DFT results

wurtzite BeTe (P63mc) | hybrid DFT (HSE06) | Nv*K* for holes (HSE06): 1.0 | mh* in the lightest direction (HSE06): 0.30 m₀ | HSE06 hole effective mass along the heaviest direction: 0.77 m₀ | minimum same-k energy spacing between the topmost valence band and the next near the valence band maximum in HSE06: 0.11 eV | assured HSE06 complexity factor for holes: 1.0 | assured m*_DOS,h (HSE06): 0.37 m₀
LiPt3Si6 (Immm) | DFT (r2SCAN) | formation energy: -0.36 eV per atom
CuHfF7 (P21) | hybrid DFT (HSE06) | computed smallest valence-to-conduction band separation at the same k-point: 3.59 eV | computed band gap with SOC: 3.58 eV
Li4ZrO4 (Cmcm) | DFT (r2SCAN) | magnetization M: 0.00 μB per atom
YNb3O6 (P6322), interstitial H | r2SCAN, against HSE06's band edges | formation energy of H_i⁺ at the VBM: 1.78 eV
ordered Cs3In0.5Ga0.5Nb4W4O24 (P1), gap: HSE06, wavelength: 589, thickness: 500 | r2SCAN+U with independent particles and HSE06's gap, at long wavelengths | static refractive index in the independent-particle approximation: 2.18 | IPA birefringence Δn(0) in the static limit: 0.051
SrPb2NdGaTi3O12 (P1) | hybrid DFT (HSE06) (remark: 4f levels left out) | computed smallest valence-to-conduction band separation at the same k-point: 3.11 eV | computed band gap with SOC: 3.09 eV
ordered K0.5Na0.5AlTeS (C2/c), (001) surface plane, against: water | r2SCAN+rVV10 | depth of the valence band maximum below the vacuum level in semilocal DFT: 5.54 eV | electron affinity (semilocal DFT): 3.02 eV
Co7OsPt24 (Pm-3m) | DFT (r2SCAN) | ρ: 18.82 g/cm^3 | energy above the lowest-energy combination of other phases: 14 meV/atom | atomization energy per atom: 5.65 eV per atom | density of states at the Fermi level: 0.74 per eV per atom
Li2RhSb (F-43m) | r2SCAN+rVV10 | ρ: 6.63 g/cm^3 | energy above the lowest-energy combination of other phases: 87 meV/atom | atomization energy per atom: 3.55 eV per atom | density of states at the Fermi level: 0.44 per eV per atom
Ba2LaAlO5 (Fmmm) | r2SCAN+rVV10 | computed band gap: 3.31 eV
CaScGe (I4/mmm) | DFT (r2SCAN) | average volume per atom: 24.7 Å^3/atom
Sc2HfPt3SnSb2 (I-4m2) | r2SCAN+rVV10 | ρ: 10.62 g/cm^3 | energy above the lowest-energy combination of other phases: 3 meV/atom | atomization energy per atom: 5.95 eV per atom
BaZrN2 (P4/nmm), neutral N vacancy | DFT (r2SCAN) | net moment change per monovacancy (ΔM_vac): 0.00 μ_B
K2MgPd3S2 (P-3m1) | DFT (r2SCAN) | magnetization M: 0.00 μB per atom
ordered K1.75Na0.25Sn2O3 (R3), pH: 7 | a Pourbaix diagram (r2SCAN, with tabulated energies of ions and oxides) | aqueous decomposition free energy ΔG_pbx at 1.23 V and pH 7: 1.17 eV per atom | mole fraction of constituent elements other than O and H leached or evolved as gas at 1.23 V, pH 7: 50 % | volume of oxygen-bearing solid decomposition products relative to the original volume at 1.23 V and pH 7: 0.5
HfNi3 (I4/mmm) | DFT (r2SCAN) | average formation energy E_f for a vacancy set: 1.79 eV
LiRu9 (P-3m1) | DFT (r2SCAN) | average volume per atom: 13.8 Å^3/atom
NbSiO (Cmcm) | DFT (r2SCAN) | computed band gap: 0.00 eV
HfNi (Pnma) | DFT (r2SCAN) | √⟨v_F²⟩: 3.37 10⁵ m/s | ωp (E ∥ a): 3.22 eV | plasma frequency for light polarized along b: 3.11 eV | plasma frequency along the c axis: 3.59 eV
La3Sb2Se3 (P4/nmm) | DFT (r2SCAN) | formation energy: -1.88 eV per atom
Zr2CuAu3In2 (P-4m2), (101) surface plane | DFT (r2SCAN) | surface energy γ: 1.12 J/m²
B3S3Cl3 (P63/m), (21-30) surface plane | r2SCAN+rVV10 | surface energy γ: 0.11 J/m²
NaLa4Pd15 (P4/mmm) | DFT (r2SCAN) | formation energy: -0.66 eV per atom
BaZr4Tc3Sb (P4/nmm) | DFT (r2SCAN) | magnetization M: 0.00 μB per atom
Be2ReO(OH)N2 (Pmn21) | r2SCAN+rVV10 | ρ: 7.02 g/cm^3 | energy above the lowest-energy combination of other phases: 31 meV/atom | atomization energy per atom: 5.80 eV per atom
silver(II) fluoride (AgF2) (I4/mcm) | hybrid DFT (HSE06) | computed band gap: 1.00 eV; vs experimental value: AgF2 (alpha-AgF2, Pbca): band gap 2.2 eV (ceramic, spectroscopic ellipsometry)
YFe11Si (Imm2) | DFT (PBEsol) | shear modulus of elasticity: 85 GPa | Young's modulus: 217 GPa
Ti2TaP6SeO24 (R3) | r2SCANh | magnetization M: 0.00 μB per atom
pyrochlore lanthanum hafnate, (211) surface plane | DFT (r2SCAN) | surface energy γ: 1.88 J/m²
Ta3Cd (C2/m) | DFT (r2SCAN) | formation energy: 0.05 eV per atom
CsNbOF4 (C2) | rev-vdW-DF2 | formation energy: -3.16 eV per atom